CaCd2P2 [#164]
functional: HSE06@PBE
calculated direct band gap: 1.679 eV
observed: band gap 1.58 eV (powder, photoluminescence)

L12 TaCo3 [Pm-3m], +2% uniaxial strain along [001], other dimensions held
functional: DFT (PBE)
electronic density of states near the Fermi level (within about 0.2 eV): 1.038 states/eV per atom
average electron speed at the Fermi level: 2.365 10⁵ m/s
strain energy per atom: 5.415 meV per atom
uniaxial tensile stress (negative in compression): 7.104 GPa